PrTiO3 in R-3c (+1% biaxial strain in the (0001) plane) was studied in PBE, where its V/N equals 12.3 Å^3/atom.

Within PBEsol, AlGaScN3 in I4mm, no. 107 is found to have a V/N of 9.7 Å^3/atom.

Within PBE, In2NAs in R3m, no. 160 (biaxially strained by +3% in the (11-20) plane) is found to have a V/N of 23.0 Å^3/atom.

Within AM05, Cu2Cd2N in P4/mmm (at 3 GPa) is found to have a V/N of 14.4 Å^3/atom.

Within PBEsol, TcScCaSrO6 in F-43m, no. 216 is found to have a V/N of 12.3 Å^3/atom.

chromium disilicide (CrSi2) in I4/mmm, no. 139 was studied in PBEsol, where its V/N equals 11.6 Å^3/atom. In experiments on CrSi2 (P6422), the volume is 12.02 Å³/atom (diffraction).

Sn4Cu4PdAu3 in Amm2, no. 38 was studied in PBEsol, where its V/N equals 17.3 Å^3/atom.

Mo4W in I4/m, no. 87 (biaxially strained by +0.5% in the (100) plane) was studied in EAM (force field), where its V/N equals 15.8 Å^3/atom.